{"compound": "Al4As2PSb", "space_group": "I-4", "method": "GFN1-xTB (tight binding)", "elastic stiffness c44 [GPa]": 36.30, "Poisson's ratio (Voigt–Reuss–Hill average)": 0.326, "empirical Vickers hardness estimate [GPa]": 4.168, "speed of sound (longitudinal, polycrystalline) [km s⁻¹]": 5.292, "S-wave velocity of the polycrystalline material [km s⁻¹]": 2.689, "Debye temperature from elastic wave velocities [K]": 318.7}
{"compound": "Bi₃F₄O₄Sb", "space_group": "Cm", "method": "rVV10", "remark": "without LO-TO splitting", "ω_max(Γ) [1/cm]": 556}
{"compound": "CuNbRu", "space_group": "I4mm", "method": "PET-MAD-S 1.6 (machine-learned potential)", "bulk modulus B0 [GPa]": 189}
{"compound": "M-O₄TaY", "system": "uniaxially strained by +2% along [100]", "method": "PBE0", "volume per atom [Å³ per atom]": 12.3, "experiment": "unstrained O4TaY (P2/c): volume = 12.21 Å³/atom (diffraction)"}